Computed values

Compound, Space group, System, Theory, Remark, Result, expt.
Ba2YNbO6, Fm-3m, -, PET-OMat-S (machine-learned potential), -, lowest optical phonon frequency at Γ (imaginary shown as negative) -77.22 cm^-1, -
cubic CdCsCl3, -, (001) in-plane biaxial strain of +3%, PBE+D3, -, cell volume per atom 31.0 Å3/atom, unstrained CdCsCl3 (Pm-3m): volume = 28.12 Å³/atom (diffraction)
La2Ti2O7, Cmc21, +2.4% shear strain between [010] and [100], PBEsol, -, strain energy 1.636 meV/atom; shear stress τ 1.753 GPa, -
Zn2LaTaN4, I-4m2, -, PET-OMat-S (machine-learned potential), -, ΔHf -0.52 eV atom⁻¹, -
MoMnBa2O6, "Fm-3m, #225", -, HSE06, -, net magnetic moment μ 0.50 μ_B/atom, -
MgGeN2, "P3m1, #156", (0001) in-plane biaxial strain of -0.5%, PET-MAD-S 1.6 (machine-learned potential), -, strain energy 0.629 meV/atom; average in-plane stress (σxx + σyy)/2 (tensile > 0) -1.702 GPa, -
Al2GaYO6, "R3, #146", at the lattice parameters of ScGaAl2O6, PBEsol, -, mean nearest-neighbor separation 1.905 Å; average Y-site bond length (6 nearest neighbors) 2.262 Å, -
ordered In0.75Ga0.25S, "P3m1, #156", -, revPBE+D3(BJ), doubtful: it includes the strain energy of another functional's geometry, ΔHf -0.62 eV atom⁻¹, -
SnV4Ge5, Imm2, on the lattice of SnSi4Ge5, vdW-DF-cx, doubtful, D(E) averaged from about 0.2 eV below to about 0.2 eV above EF 0.843 states/eV per atom; electron spin polarization in an energy window around EF 11.64 %; maximum spin magnetic moment on a single atom 1.280 μB, -
Sn5CdO6, "Cm, #8", "+1.5% [100] uniaxial strain, lateral dimensions fixed", HSE06+D3(BJ), -, "calculated direct gap Eg,dir 1.959 eV", -
ZrHfBr3Cl3, "P31m, #157", at a pressure of 2 GPa, PBE+D3(BJ), "doubtful: the average over energy may be far from the value at the Fermi level itself, and can even change the other way", D(E) averaged from about 0.2 eV below to about 0.2 eV above EF 0.308 states/eV per atom, -
ordered Sn0.5Si0.5O2, "F-43m, #216", -, PW91, -, ΔHf -1.98 eV atom⁻¹, -